Calculated properties

Measurements on Ga (Cmcm) find a volume of 18.68 Å³/atom (257 K, diffraction).
Task: estimate the MACE-MPA-0 (machine-learned potential) result for Ga-III (I4/mmm).
Answer: atomic volume 18.8 Å^3/atom

Q: What does EAM (force field) give for Ni2Pt3Fe (No. 10) ((001) biaxial strain, ε = +1.6%)?
A: The atomic volume is 12.9 Å^3/atom.

Task: estimate the DFT-LDA result for tantalum phosphide (TaP) (No. 109).
Answer: atomic volume 15.3 Å^3/atom

Task: estimate the WC result for AlInZn2O5 (No. 194) ((0001) biaxial strain, ε = +1%).
Answer: atomic volume 11.6 Å^3/atom

Q: What does r²SCAN give for Al2PBi (No. 160)?
A: The atomic volume is 25.9 Å^3/atom.

Task: estimate the GGA-PBEsol result for TaPb2FeO6 (No. 51) (remark: not the ground state).
Answer: atomic volume 12.6 Å^3/atom

Q: What does PET-OMat-S (machine-learned potential) give for ordered Ta1.5Nb0.5S5 (No. 99) (external pressure of 2 GPa)?
A: The atomic volume is 33.2 Å^3/atom.

Task: estimate the GGA-PBEsol result for KNaBi2Hf4O12 (Pmm2) (-0.5% biaxial strain in the (100) plane).
Answer: atomic volume 13.8 Å^3/atom

Task: estimate the MACE-MPA-0 (machine-learned potential) result for Co6VTa (No. 187).
Answer: atomic volume 11.7 Å^3/atom

When CdTe (F-43m) is measured, the volume is 34.01 Å³/atom (diffraction).
Task: estimate the Stillinger-Weber (force field) result for wurtzite cadmium telluride (No. 186).
Answer: atomic volume 34.0 Å^3/atom

As measured, TiN (Fm-3m) has a volume of 9.51 Å³/atom (diffraction).
Task: estimate the GGA-PBE result for titanium nitride (TiN).
Answer: atomic volume 9.6 Å^3/atom

Q: What does r²SCAN give for Ca2H3NO6 (P-62m)?
A: The atomic volume is 9.6 Å^3/atom.